Computed values

Measurements on unstrained CaF2 (Fm-3m) find a band gap of 11.8 eV (indirect). AM05 gives fluorite calcium difluoride ([110]–[001] shear strain: +3.38%) a calculated band gap of 7.3 eV.
HSE06+D3(BJ) predicts that In₃Ga₃SSe₅ [Cm, No. 8] (+1.5% isotropic strain within the (001) plane) has a calculated band gap of 1.5 eV.
DFT (PBEsol) predicts that Hf₂N₂Se [P-3m1, No. 164] has a calculated band gap of 0.5 eV.
As measured, SrTaNO2 (alloy, I4/mcm) has a band gap of 2.16 eV (diffuse reflectance). HSE06 hybrid DFT predicts that SrTaNO₂ [Ima2, No. 46] has a calculated band gap of 1.8 eV.
HSE06 hybrid DFT predicts that V₂TaSn [Cmcm, No. 63] (-2.25% isotropic strain within the (001) plane) has a calculated band gap of 0.0 eV.
sX-LDA predicts that CdPb₃S₃Se [R3m, No. 160] has a calculated band gap of 1.0 eV.
r2SCAN meta-GGA gives Na₂CdTiO₄ [I-4, No. 82] a calculated band gap of 3.3 eV.
r2SCAN meta-GGA gives BaMgOPo [P6₃mc, No. 186] (+1% isotropic strain within the (0001) plane) a calculated band gap of 2.4 eV.
HSE06 hybrid DFT gives NaLiSrBr4 [Cm] (at 4 GPa) a calculated band gap of 5.5 eV.
HSE06 hybrid DFT gives KMgRhCl₆ [P312, No. 149] (lattice parameters set to RbMgRhCl₆ values) a calculated band gap of 3.6 eV.
WC predicts that SrZn₂Al₂ [I4/mmm, No. 139] (lattice parameters set to LaZn₂Al₂ values) has a calculated band gap of 0.0 eV.
r2SCAN meta-GGA gives CsRbLiRhBr₆ [P3m1, No. 156] (+3% isotropic strain within the (11-20) plane) a calculated band gap of 1.8 eV.
HSE06 hybrid DFT predicts that Sr2MnO2F2 [I4/mmm] (on the lattice of Sr2CuO2F2) (remark: doubtful: the cells may be in different spin or electronic states, so their differences needn't come from the stated change) has a calculated band gap of 0.0 eV.
HSE12s predicts that V₃Zn [Cmmm, No. 65] has a calculated band gap of 0.0 eV.
r2SCAN meta-GGA gives Ag₂B [Pnnm, No. 58] a calculated band gap of 0.0 eV.
revPBE0 predicts that Ga₃B₂P₅ [Imm2, No. 44] (lattice parameters set to Ga₃B₂As₅ values) has a calculated band gap of 2.4 eV.
HSE06 hybrid DFT predicts that Li2SrGeSe2S2 [Fmm2] has a calculated band gap of 2.8 eV.
GW (G0W0@r2SCAN) gives Ba2SrCdS4 [P2/m] a calculated band gap of 3.2 eV.
CAM-B3LYP gives CdSiPBi [I2₁2₁2₁, No. 24] (-1.2% strain applied along the [010] axis) a calculated band gap of 2.7 eV.
BEEF-vdW gives Sc₂InYN₄ [P4mm, No. 99] a calculated band gap of 0.5 eV.
Experimentally, WSe2 (P63/mmc) has a band gap of 1.3 eV (2H, time-resolved ARPES). DFT-LDA predicts that 2H-WSe2 [P63/mmc] has a calculated band gap of 0.8 eV.
r2SCANh gives LiNbO3-type ZnGeO3 [R3c] a calculated band gap of 3.3 eV.
r2SCAN+D3(BJ) gives TiAs₂S₆ [R3, No. 146] a calculated band gap of 1.4 eV.
HSE06 hybrid DFT gives LaCuO3 [R-3c] (+2.4% uniaxial strain along [11-20], other dimensions held) (remark: doubtful: the cells may differ in a second way, such as a distortion that only some of them made, so their differences needn't come from the stated change) a calculated band gap of 0.0 eV.
HSE06 hybrid DFT predicts that BaMgPt₂Si [I-4m2, No. 119] has a calculated band gap of 0.0 eV.
HSE06 hybrid DFT gives Pt₅Ni [Amm2, No. 38] a calculated band gap of 0.0 eV.
SCAN0 gives RbBaAs [F-43m, No. 216] a calculated band gap of 2.1 eV.
HSEsol gives CrRu₃ [Pm-3m, No. 221] a calculated band gap of 0.0 eV.
HISS gives Fe₃Ni₅ [P2/m, No. 10] (remark: doubtful: it relaxed to a cell whose proportions differ from the given one's by over 8%) a calculated band gap of 0.0 eV.
M11 predicts that YCuS₂ [P3m1, No. 156] has a calculated band gap of 7.2 eV.
HSE06 hybrid DFT gives Ag₂InSnSb₂ [R3m, No. 160] a calculated band gap of 0.0 eV.
DD-r2SCANH gives Ba2LuTaO6 [Fm-3m] (remark: doubtful: the cell's symmetry or starting geometry may have kept it from a lower structure) a calculated band gap of 6.0 eV.